compound & space group & case & theory & remark & volume [Å³/atom] & lab value \\
\hline
VPbO$_4$ & Cmmm & - & PBEsol & not the ground state & 12.0 & - \\
scandium monotelluride & P6$_3$/mmc & +2% uniaxial strain along [0001] & PET-MAD-S 1.6 (machine-learned potential) & - & 25.5 & unstrained ScTe (P63/mmc): volume 24.71 Å³/atom (293 K, diffraction) \\
Zn$_6$S$_2$Se$_3$Te & P3m1 & - & PBEsol & - & 22.2 & - \\
LiMgAgSn & F-43m & - & PBEsol & - & 18.3 & - \\
Si$_7$C$_4$Ge$_3$ & R3m & - & PET-MAD-S 1.6 (machine-learned potential) & - & 14.2 & - \\
CrMoN$_2$ & P-3m1 & +2.4% biaxial strain in the (0001) plane & LDA & doubtful & 9.0 & - \\
lithium thiogallate & P-4m2 & - & PET-OMat-S+D3(BJ) (machine-learned potential) & - & 19.3 & LiGaS2 (Pna21): volume 20.01 Å³/atom (diffraction) \\
manganese aluminum & Pm-3m & - & r2SCAN+rVV10 & doubtful & 13.8 & - \\
Ba2NdFe3O8 & P4/mmm, #123 & - & PBE+U & - & 13.7 & - \\
SrCaRu$_2$O$_6$ & I-42m & +1% biaxial strain in the (001) plane & SevenNet-l3i5 (machine-learned potential) & - & 12.3 & - \\
In$_3$Al$_2$PSb$_4$ & R3m & - & PBEsol & - & 30.5 & - \\
Au$_5$CuSn$_6$ & P-3m1 & -1.6% biaxial strain in the (0001) plane & PBEsol & - & 21.3 & - \\
KCuO & I4/mmm & - & PET-OMAD-S (machine-learned potential) & - & 19.2 & volume 19.82 Å³/atom (diffraction) \\
Sc$_3$AlN$_4$ & R-3m & -0.8% uniaxial strain along [0001] & PET-MAD-S 1.6+D3(BJ) (machine-learned potential) & - & 10.3 & - \\
MoTiB$_2$ & I4$_1$md & - & SevenNet-0 (machine-learned potential) & - & 10.4 & - \\
Sb$_4$Se$_3$Te$_3$ & P-1 & -1% biaxial strain in the (001) plane & r2SCAN+D3(BJ) & - & 29.6 & - \\
tellurium & Pm-3m & - & SevenNet-0 (machine-learned potential) & - & 32.7 & Te (P3221): volume 33.77 Å³/atom (diffraction) \\
InGa$_7$PAs$_7$ & Cm & - & PBE & - & 24.1 & - \\
Hf$_2$Ti$_2$S$_7$Se & Cm & - & PET-MAD-S 1.6 (machine-learned potential) & - & 21.7 & - \\
Nb$_4$N$_5$ & I4/m & -1.5% biaxial strain in the (100) plane & PET-MAD-S 1.6 (machine-learned potential) & - & 11.0 & unstrained Nb4N5 (I4/m): volume 11.28 Å³/atom (diffraction) \\
NiCu$_4$Zn$_5$ & P4/mmm & +1.6% biaxial strain in the (001) plane & PET-OMat-S (machine-learned potential) & - & 12.8 & - \\
PbCdTe$_2$ & R3m & - & revPBE & - & 43.6 & - \\
Au$_2$CdSiS$_4$ & I-42m & at 4 GPa & r2SCAN & - & 20.8 & - \\
BaAl2SnO6 & P4/mmm & - & r2SCAN & - & 10.7 & - \\